DFT results

When Fe2ZrO5 in Cmcm is calculated with DFT (r2SCAN), the theoretical widest gap near the Fermi level is 1.527 eV and the theoretical gap between filled and empty levels is 1.527 eV.
When In<sub>6</sub>ReO<sub>12</sub> in R-3 is calculated with hybrid DFT (HSE06), the theoretical widest gap near the Fermi level is 1.837 eV, the theoretical gap between filled and empty levels is 1.234 eV and the largest spin moment on one atom is 0.807 μB.
When a neutral vacancy on the As sublattice (V<sub>As</sub>) in a sheet of Sb<sub>3</sub>AsS<sub>6</sub> (40-atom simulation cell) is calculated with hybrid DFT (HSE06), the theoretical widest gap near the Fermi level is 1.078 eV and the largest spin moment on one atom is 0.114 μB.
When Cd on the In site (Cd<sub>In</sub>) (site 3 of 3) in ordered In<sub>0.5</sub>Al<sub>0.5</sub>P<sub>0.5</sub>Sb<sub>0.5</sub> in Pmm2 (on 1 of 6 sublattice sites) is calculated with r²SCAN+rVV10, the theoretical widest gap near the Fermi level is 0.386 eV and the theoretical gap between filled and empty levels is 0.000 eV.
We ran HSEsol on a neutral vacancy on the Se sublattice (V<sub>Se</sub>) (site 1 of 4) in Sn<sub>3</sub>PtS<sub>4</sub>Se<sub>4</sub> in P1 (24-atom simulation cell) and found that its theoretical widest gap near the Fermi level is 1.182 eV and its theoretical gap between filled and empty levels is 1.182 eV.
When a neutral Se interstitial (Se<sub>i</sub>) in ordered Sn<sub>0.125</sub>Ge<sub>0.875</sub>Se<sub>0.875</sub>Te<sub>0.125</sub> in Pmm2 (32-atom simulation cell) is calculated with revM06, the theoretical widest gap near the Fermi level is 1.464 eV and the theoretical gap between filled and empty levels is 1.464 eV.
When the neutral Li interstitial (Li<sub>i</sub>) in Rb<sub>2</sub>KOCl in Cmcm (30-atom simulation cell) is calculated with SOGGA, the theoretical widest gap near the Fermi level is 0.944 eV and the theoretical gap between filled and empty levels is 0.000 eV.
We ran hybrid DFT (HSE06) on neutral antisite Zn on the N sublattice (Zn<sub>N</sub>) in zinc titanium nitride in I-42d (40-atom simulation cell) and found that its theoretical widest gap near the Fermi level is 1.960 eV and its theoretical gap between filled and empty levels is 0.000 eV.
We ran DFT-PBEsol on a neutral vacancy on the S sublattice (V<sub>S</sub>) (site 5 of 6) in Cd<sub>2</sub>Zn<sub>5</sub>S<sub>6</sub>Se in R3m (42-atom simulation cell) and found that its theoretical widest gap near the Fermi level is 0.354 eV and its theoretical gap between filled and empty levels is 0.354 eV.
We ran HSE06+D3(BJ) on Hg substituting for Al in TiAl2Br8 in C2/c (1 in 8) (remark: doubtful) and found that its theoretical widest gap near the Fermi level is 1.330 eV.
We ran r²SCAN+D3(BJ)-ATM on the neutral Cu interstitial (Cu<sub>i</sub>) in KAs<sub>4</sub>O<sub>6</sub>Br in P6/mmm (36-atom simulation cell) and found that its theoretical widest gap near the Fermi level is 2.282 eV and its theoretical gap between filled and empty levels is 0.000 eV.
We ran r²SCANh on Zn on the Hf site (Zn<sub>Hf</sub>) in hafnium trisulphide in P2<sub>1</sub>/m (on 1 of 12 sublattice sites) and found that its theoretical widest gap near the Fermi level is 1.142 eV. Measurements on undoped HfS3 (ZrSe3 type, P21/m) find an optical gap of 1.95 eV (diffuse reflectance spectroscopy).
We ran SCAN0 on Cs<sub>2</sub>TiBr<sub>5</sub>I in I4mm and found that its theoretical widest gap near the Fermi level is 3.191 eV and its theoretical gap between filled and empty levels is 3.191 eV.
When LiNbO3-type ZnPbO3 in R3c is calculated with B1WC, the theoretical widest gap near the Fermi level is 1.002 eV and the theoretical gap between filled and empty levels is 1.002 eV.
We ran r²SCAN+D4 on neutral antisite Zn on the Mg sublattice (Zn<sub>Mg</sub>) in ordered Mg<sub>0.25</sub>Zn<sub>0.75</sub>O in Cmmm (32-atom simulation cell) and found that its theoretical widest gap near the Fermi level is 1.863 eV and its theoretical gap between filled and empty levels is 1.863 eV. In experiments on Mg0.25Zn0.75O (alloy, wurtzite, P63mc), the band gap is 3.8 eV (film, 300 K, optical absorption).
We ran HISS on the neutral O interstitial (O<sub>i</sub>) in ordered Sn<sub>0.375</sub>Si<sub>0.625</sub> in Pm (32-atom simulation cell) and found that its theoretical widest gap near the Fermi level is 1.068 eV and its theoretical gap between filled and empty levels is 1.068 eV.
When vanadium on the Si site (site 5 of 5) in 15R-carborundum (on 1 of 35 sublattice sites) is calculated with hybrid DFT (HSE06) (remark: doubtful), the theoretical widest gap near the Fermi level is 2.392 eV. Experimentally, undoped SiC (15R, R3m) has a band gap of 2.9 eV (indirect).
When the neutral H interstitial (H<sub>i</sub>) in SnSSe in R3m (24-atom simulation cell) is calculated with SOGGA, the theoretical widest gap near the Fermi level is 0.394 eV and the theoretical gap between filled and empty levels is 0.000 eV. As measured, SnSSe (alloy, P-3m1) has a band gap of 1.59 eV (nanostructure, diffuse reflectance).
When magnesium heptaboride in Imma is calculated with HSEsol, the theoretical widest gap near the Fermi level is 2.142 eV and the theoretical gap between filled and empty levels is 2.142 eV. Measurements on it find a band gap of 1.9 eV (single crystal, UV-vis spectroscopy).
When a neutral Cd vacancy (next to 2 Se and 2 Te) in Mg2Cd2SeTe3 in Pmm2 (32-atom cell) is calculated with hybrid DFT (HSE06), the theoretical widest gap near the Fermi level is 2.157 eV, the theoretical gap between filled and empty levels is 2.157 eV, the net spin moment of the cell is 0.000 μB and the largest spin moment on one atom is 0.000 μB.
When a neutral F interstitial (F<sub>i</sub>) in Zn<sub>3</sub>GeTe<sub>2</sub>F<sub>6</sub> in C2 (36-atom simulation cell) is calculated with DFT-PBEsol (remark: doubtful), the theoretical widest gap near the Fermi level is 1.381 eV.
We ran PBE0 on a neutral vacancy on the O sublattice (V<sub>O</sub>) in NbOBrI<sub>2</sub> in C2 (30-atom simulation cell) (remark: doubtful) and found that its theoretical widest gap near the Fermi level is 1.289 eV.
When Lu on the Y site (Lu<sub>Y</sub>) in ordered YSc<sub>2.5</sub>In<sub>0.5</sub>N<sub>4</sub> in C2/m (on 1 of 6 sublattice sites) is calculated with hybrid DFT (HSE06), the theoretical widest gap near the Fermi level is 1.359 eV and the theoretical gap between filled and empty levels is 1.359 eV.
We ran r²SCAN50 on a neutral Ni vacancy (site 4 of 4) in NiTeO2 in P1 (32-atom cell) and found that its theoretical widest gap near the Fermi level is 3.995 eV, its theoretical gap between filled and empty levels is 3.995 eV, its net spin moment of the cell is 2 μB and its largest spin moment on one atom is 1.771 μB.